First-principles data

2H-Au / PBEsol / volume per atom: 17.0 Å³ per atom; vs measured: volume = 17.77 Å³/atom (diffraction)
Cd3Hg2S8Zn3 in P3m1, #156, (0001)-plane biaxial strain: -1% / r2SCAN0 / calculated bandgap: 2.50 eV
Au3GaSb2 in I4/mmm, on the lattice of Au3InSb2 / PBEsol / density of states N(E) averaged over approximately EF ± 0.2 eV: 0.438 states/eV per atom
Al4Ni3Pt in Pmmm, #47, constrained to the Ru3PtAl4 lattice / LDA (VWN) / calculated bandgap: 0.00 eV
Al2InLuO6 in P-3m1, #164 / r2SCAN+rVV10 / conduction-band effective mass: 0.40 m0
H6InRb3 in Fm-3m, #225 / r²SCAN / density: 3.233 g cm⁻³ / mean nearest-neighbour (NN) spacing: 2.284 Å / lattice parameter a: 9.186 Å / mean distance d_avg of the 6 nearest atoms from the In site: 1.952 Å
Ga2GeNi3 in P-3m1, #164 / SevenNet-0 (machine-learned potential) / C11: 170.9 GPa / C12: 128.1 GPa / C13: 112.4 GPa / C33: 176.6 GPa / C44: 10.09 GPa
Ag2F5Sc in Immm, #71, 6 GPa / HSE06+BSE / lowest direct exciton binding energy: 1.274 eV
Ga2Te5 in I4/m, #87, sheared by +3.6% between the [001] and [110] axes / PBEsol (remark: doubtful) / static dielectric constant ε0: 25.4
TaWSiC3 in P3m1 / optB88-vdW / formation enthalpy: 0.12 eV per atom
FeHfInIr in F-43m, #216 / SOGGA / volume per atom: 15.5 Å³ per atom
B2InTi2 in Cmmm, #65 / r2SCAN-L / volume per atom: 12.7 Å³ per atom
CoNiO3 in R-3 / LDA (remark: doubtful: it includes the strain energy of another functional's geometry) / formation enthalpy: -1.30 eV per atom
BaO6S2 in R3, #146, constrained to the CaS2O6 lattice / optB88-vdW (remark: without LO-TO splitting) / top zone-centre optical mode: 1151 cm-1
Ca3MgN in Pm-3m, #221 / HSE06 / formation enthalpy: -0.40 eV per atom
Br2FrTl in R-3m, #166 / B3PW91 / volume per atom: 45.6 Å³ per atom